First-principles data

With revTPSS, we obtain for Co2PtNi intermetallic (space group Cmmm, #65) (remark: doubtful: it includes the strain energy of another functional's geometry) an enthalpy of formation of -0.02 eV per atom. With r2SCAN, we obtain for LiCaSb (space group P4/nmm) (+3% biaxial strain in the (001) plane) a cell volume per atom of 25.8 Å³ per atom. With PBEsol, we obtain for silicon carbide (space group P-6m2, #187) a G_VRH of 157.8 GPa, a VRH Young's modulus of 374.7 GPa, an elastic constant C11 of 475.2 GPa, an elastic constant C12 of 90.63 GPa and an elastic constant C13 of 33.48 GPa. Measurements on SiC (6H, P63mc) find a Young's modulus of 450 GPa (approximate value). Measurements on SiC (phase not stated) find a shear modulus of 168 GPa (298 K). Calculations on Ir2NiCu (space group P-6m2) with PBE yield a ρλ figure of merit for basal-plane transport of 6.132 10⁻¹⁶ Ω m² and a c-axis resistivity–mean free path product of 12.06 10⁻¹⁶ Ω m². With PW91, we obtain for HfNb2MoSi4 (hafnium niobium molybdenum silicide) (space group Pmmm, #47) (at 10 GPa) a D(E) averaged from about 0.2 eV below to about 0.2 eV above EF of 0.523 states/eV per atom. Calculations on MgNi2Ta2O8 (magnesium nickel tantalum oxide) (space group C2/c, #15) with r2SCAN yield a total magnetic moment per atom of 0.31 μ_B/atom. Calculations on HfW3Se8 (hafnium tungsten selenide) (space group P1, #1) with PBE yield a cell volume per atom of 20.5 Å³ per atom. With LDA, we obtain for In6Se7 (indium selenide) (space group P2_1/m, #11) a cell volume per atom of 24.7 Å³ per atom. In the lab, In6Se7 (P21) shows a volume of 25.55 Å³/atom (diffraction). Calculations on Cd1 Cl2 F2 Rb2 (space group P4/mmm, #123) with r2SCAN+D3(BJ) yield an enthalpy of formation of -2.36 eV per atom. Calculations on ZnTe (space group P6222) with HSE06@PBE yield a calculated min. direct gap of 1.280 eV. Experimentally, ZnTe (zinc blende, F-43m) has a band gap of 2.25 eV. Calculations on AgSn intermetallic (space group P4/mmm, #123) with PBEsol yield a density ρ of 9.040 g/cm^3, an average nearest-neighbor distance of 3.058 Å, a unit cell dimension a of 3.154 Å, a lattice parameter c of 4.183 Å and an average nearest-neighbor distance at the 10-coordinate Sn site of 3.077 Å. With RPBE, we obtain for Hf2Ta2TiSe10 (hafnium tantalum titanium selenide) (space group P3m1, #156) a D(E) averaged from about 0.4 eV below to about 0.4 eV above EF of 0.341 states/eV per atom. With r2SCAN, we obtain for YDy3Ni4Sb4 (yttrium dysprosium nickel antimonide) (space group P-43m, #215) (at 12 GPa) a total magnetic moment per atom of 1.25 μ_B/atom. With PET-OMAD-S (machine-learned potential), we obtain for PdPtCo2O4 (space group C2/m) (+1.5% biaxial strain in the (100) plane) a cell volume per atom of 10.3 Å³ per atom. Calculations on Br2 H2 K2 Sr1 (space group P4/mmm, #123) (at 4 GPa) with r2SCAN+D3(BJ) yield a cell volume per atom of 25.9 Å³ per atom. With PBEsol, we obtain for Cu2Sb-type manganese aluminum germanide a total magnetic moment per atom of 0.58 μ_B/atom. Experiment gives it a saturation moment per atom of 0.567 μB (Cu2Sb type, spontaneous moment). With r2SCAN, we obtain for Ba1 Ga1 Ge1 H1 (space group P3m1, #156) (+4.5% biaxial strain in the (11-20) plane) (remark: without LO-TO splitting) a highest-frequency Γ mode without LO–TO splitting of 1109 1/cm. Calculations on As1 Bi1 P2 Sn5 Zn1 (space group Amm2, #38) with PBEsol yield an enthalpy of formation of 0.14 eV per atom. Calculations on MnPtNi2 intermetallic (space group Pmm2, #25) (-0.8% biaxial strain in the (010) plane) with SevenNet-0 (machine-learned potential) yield a cell volume per atom of 12.5 Å³ per atom. Calculations on Ga2AlP3 (gallium aluminum phosphide) (space group P3m1, #156) (-1.2% uniaxial strain along [1-100]) with GW (G0W0@PBE) yield a calculated min. direct gap of 2.792 eV. With WC, we obtain for a nanosheet of aluminum monoselenide a directionally averaged hole effective mass (harmonic mean) of 0.741 mₑ. With PBE, we obtain for HgBiO2 (space group P4mm) a cell volume per atom of 19.8 Å³ per atom. Calculations on As1 Bi2 Ga3 (space group P3m1, #156) (on the lattice of Ga3AsSb2) with PBEsol yield an average nearest-neighbor distance of 2.537 Å and an average nearest-neighbor distance at the 4-coordinate Bi site of 2.638 Å. With HSE06@PBE, we obtain for CdI2-type hafnium diselenide (-0.5% biaxial strain in the (0001) plane) a calculated energy band gap of 0.99 eV. Measurements on unstrained HfSe2 (P-3m1) find a band gap of 1.1 eV.